formula	space group	functional	remark	result	observed
SrBr2	Pnma	hybrid DFT (HSE06)	-	calculated band gap 5.59 eV	-
HfTi₂N₂	Cmmm	DFT (r2SCAN)	-	density 8.18 g/cm³; energy above competing phases 214 meV/atom; cohesive energy 6.52 eV/atom; states at Fermi level 0.48 per eV per atom	-
Ca₂C₂NCl	P2₁/m	DFT (r2SCAN)	-	volume 16.7 Å³/atom	-
YOBr	P4/nmm	r2SCAN+rVV10	-	formation energy -3.27 eV/atom	-
MgNH (magnesium imide)	P4/nmm	rev-vdW-DF2	-	calculated excess of a free layer's least direct gap over its band gap 0.00 eV; depth of a free layer's highest filled level below the vacuum's 4.63 eV; step in the vacuum level across a free layer 0.00 eV; calculated excess of a free layer's band gap over the crystal's 0.49 eV; net moment of a free layer 0 μB per nm²	-
TiMo	Cmmm	linear response in PBEsol	-	electron-phonon coupling λ 0.75	-
RbGeI₃ (rubidium germanium triiodide)	R3c	r2SCAN+rVV10	-	magnetic moment 0.00 μB/atom	-
Na2BeH4	Fddd	r2SCAN+D3	-	volume 10.7 Å³/atom	-
Sr₃Cd₃Sb₄	I4̄3d	r2SCAN+rVV10	without LO-TO splitting	highest zone-center phonon 157 cm-1	-
ZrTi₂Ta	C2/m	DFT (r2SCAN)	-	largest atomic moment 0.71 μB; magnetisation 0.26 T; size of the spin polarisation at Fermi level 15 %; lead of parallel spins over the best other order 4.8 meV per magnetic atom	-
NdNbO₄ (neodymium orthoniobate)	C2/c	r2SCAN, at 300 K with vibrations	-	volume at 300 K with vibrations by r2SCAN 13.63 Å³ per atom	volume 13.14 Å³/atom (diffraction)
Rb₃CrN₃	C2/m	hybrid DFT (HSE06)	-	calculated least direct gap 1.87 eV	-
CuSi₂P₃	Cc	hybrid DFT (HSE06)	-	formation energy -0.27 eV/atom	-
Rb₂ThF₆	P6̄2m	hybrid DFT (HSE06)	-	calculated least direct gap 8.88 eV	-
Ba₄Hf₃PoO₁₂	I4/m	DFT (r2SCAN)	-	formation energy -3.21 eV/atom	-
Cs2PdAt6	I4/mmm	hybrid DFT (HSE06)	-	calculated least direct gap 0.95 eV	-